Computed values

Compound	Space group	System	Method	Remark	Result	observed
orthorhombic SnSiGe2	Amm2	neutral point defect H_i, 32-atom supercell	r²SCAN	-	largest host-atom relaxation distance 0.566 angstrom	-
Hf2InN	R3m	(11-20) surface, 8.0 Å film	HSE06	-	average DOS within approximately ±0.2 eV of the Fermi level 0.490 states/eV per atom	-
triclinic MoIr3Co2	P-1	-	LDA	-	magnetic moment 0.23 μ_B/atom	-
monoclinic Ca2Cu7Al3	P2/m	point defect Hg_Al (next to 2 Al and 6 Cu), 1 in every 6 substituted	HSE06	doubtful: it includes the strain energy of another functional's geometry	substitution energy 0.39 eV	-
trigonal InGa3TeSe3	P3m1	point defect Cl_Se (site 2 of 3), 1 in every 12 substituted	r2SCAN+rVV10	doubtful: the moment doesn't fit the electron count, so bands are partly filled on this k-mesh	net μ_spin per cell 0.556 μ_B; max. atomic spin moment m_s 0.056 μ_B	-
orthorhombic Rb2PdCl3I	Amm2	-	PBEsol	doubtful	hole effective mass (harmonic mean over directions) 1.902 m0	-
orthorhombic LiNb3O8	Cmcm	-	HSE06	-	calculated largest E_g near the Fermi energy 4.221 eV; calculated electronic gap between occupied and empty levels 4.221 eV	LiNb3O8 (P21/c): band gap = 3.71 eV (powder, diffuse reflectance)
orthorhombic Fe3NiGa12	Amm2	-	MACE-MPA-0 (machine-learned potential)	-	volume 15.9 Å^3/atom	-
WMoGe4	-	(110) film, about 9 Å thick, with V for the outermost Mo	PBEsol	-	avg. NN distance r_NN 2.588 angstrom; vertical distance between the top and bottom atoms 7.181 angstrom; nearest-neighbor distance between a substituted site and the rest of the film 2.560 angstrom	-
InNbO4	P2/c	Na substituting for In, 1 in 4	LDA	-	net μ_spin per cell 2 μ_B; max. atomic spin moment m_s 0.317 μ_B	-
orthorhombic Zr4N	Cmce	-	r²SCAN	-	volume 19.5 Å^3/atom	-
monoclinic H4FeO2Br2	C2/m	-	M06-SX	-	calculated electronic gap between occupied and empty levels 4.530 eV; max. atomic spin moment m_s 3.707 μ_B	-
Hf2FeIr2CoGa2	P-4m2	-	PBEsol	-	bulk modulus B 213 GPa	-
orthorhombic Ta3V2Mo3	Immm	-	vdW-DF3-opt1	-	average DOS within approximately ±0.2 eV of the Fermi level 0.851 states/eV per atom	-
SnZrS3	Pnma	(010) surface, 5.5 Å film	LDA	-	CBM depth below vacuum 4.42 eV	-
Cu4MnTe4	I-42m	-	PBEsol	-	average DOS within approximately ±0.4 eV of the Fermi level 0.425 states/eV per atom; spin polarization near the Fermi level 38.38 %; max. atomic spin moment m_s 3.514 μ_B	-
NiTaO4	I41md	(100) surface, 9.8 Å film	SOGGA	doubtful: it includes the strain energy of another functional's geometry	specific surface energy 0.91 J/m²	-
tetragonal Mg4AuCu	I422	point defect Mn_Cu, 1 in every 4 substituted	PBEsol	-	average DOS within approximately ±0.4 eV of the Fermi level 0.431 states/eV per atom; spin polarization near the Fermi level -13.54 %; max. atomic spin moment m_s 3.316 μ_B	-
tetragonal Ba2Au	I4/mcm	(100) face, slab thickness = 3.9 Å	HSE06	doubtful: it includes the strain energy of another functional's geometry	specific surface energy 0.37 J/m²	-
tetragonal Ti3Pt5	P4/mmm	neutral point defect v_Pt (next to 2 Pt and 8 Ti), 32-atom supercell	HSE06	-	average DOS within approximately ±0.4 eV of the Fermi level 0.370 states/eV per atom	-
orthorhombic LaPtAl	Pnma	(001) face, slab thickness = 11.7 Å	HSE06	-	average DOS within approximately ±0.2 eV of the Fermi level 0.570 states/eV per atom	-
tetragonal BaZnIn3	I4mm	neutral point defect v_Ba, 25-atom supercell	PBEsol	-	average DOS within approximately ±0.4 eV of the Fermi level 0.413 states/eV per atom	-
tetragonal VCr4Al	P4/mmm	(101) face, slab thickness = 10.9 Å	SevenNet-l3i5 (machine-learned potential)	-	specific surface energy 3.05 J/m²	-
MoCoGa	I4mm	(110) surface, 13.7 Å film	r2SCAN+rVV10	doubtful: it includes the strain energy of another functional's geometry	specific surface energy 2.40 J/m²	-